Computed values

| Crystal | Space group | System | measured | Theory | Remark | Result |
|---|---|---|---|---|---|---|
| Y2C2IBr | - | 2D form | - | LDA | - | cell length a 3.744 Å; lattice constant b 6.930 Å; vertical height h between the lowest and highest atoms 6.732 Å |
| tetragonal SrSnP(100) surface | P4/nmm | 6.5 Å slab | - | r2SCAN | - | electronic density of states near the Fermi level (within about 0.2 eV) 0.245 states/eV per atom |
| Mn2IrCoGe2 | P-6m2 | (11-20) surface, 8.3 Å film | - | PBEsol | - | surface formation energy 1.69 J/m^2 |
| monoclinic Ba2Ca5(100) surface | C2/m | 13.1 Å slab | - | PBEsol | - | average nearest-neighbor distance 3.816 Å; slab thickness between the outermost nuclei 11.49 Å; shortest interatomic distance 3.694 Å |
| antiferroelectric orthorhombic lead hafnium oxide | - | aluminum substitutional on lead (4-fold site), substitution level 1/8 | - | r2SCAN+rVV10 | doubtful: it includes the strain energy of another functional's geometry | substitution energy E_sub -0.47 eV |
| rock-salt PbTe | Fm-3m | Bi substituting for Te, 1 in 16 | - | PBEsol | doubtful | substitution energy E_sub 1.32 eV |
| monoclinic TiGe2O6 | C2 | - | - | HSE06 | doubtful: it includes the strain energy of another functional's geometry | energy of mixing ΔE_mix (reference states: GeO2 and TiO2, both in space group P3121) -3.448 meV/atom |
| zinc-blende gallium monophosphide(110) surface | - | 9.7 Å slab | electron affinity 3.74 eV ((110) face, photoemission ionisation energy less the band gap) | PBEsol | - | electron affinity χ 4.39 eV |
| tetragonal TiTaAl6 | P4/mmm | neutral vacancy on the aluminum sublattice (next to 8 Al and 4 Ti), 32 atoms per supercell, pure elements as reference | - | PBEsol | - | defect formation energy 2.38 eV |
| trigonal HfSn2S5Se | P3m1 | - | - | PBE+D3(BJ) | - | cell length a 3.671 Å; c 17.50 Å |
| tetragonal SnSi2Ge3 | I-4m2 | - | - | PBE | - | formation energy per atom 0.08 eV/atom |
| orthorhombic TiMo2Si6 | C222 | - | - | PBEsol | - | volume per atom 13.4 A^3/atom |
| rhombohedral TaMo3 | R-3m | neutral vacancy on the tantalum sublattice, 32-atom supercell | - | PBEsol | - | mean outward relaxation of the nearest neighbours around the defect -0.057 Å; maximum host-atom displacement 0.113 Å |
| trigonal HgSnNP | P3m1 | - | - | PET-MAD-S 1.6 (machine-learned potential) | - | elastic stiffness c44 15.06 GPa; Poisson's ratio (Hill) 0.339; polycrystalline longitudinal elastic wave velocity vl 3.823 km s⁻¹; aggregate shear-wave velocity VS 1.888 km s⁻¹; elastic Debye temperature θD 228.5 K |
| orthorhombic In2GaAlSb4 | Pmm2 | - | - | r2SCAN | - | volume per atom 32.1 A^3/atom |
| cubic VNiSi(110) surface | F-43m | 5.7 Å slab | - | PET-OMat-S (machine-learned potential) | - | surface formation energy 2.08 J/m^2 |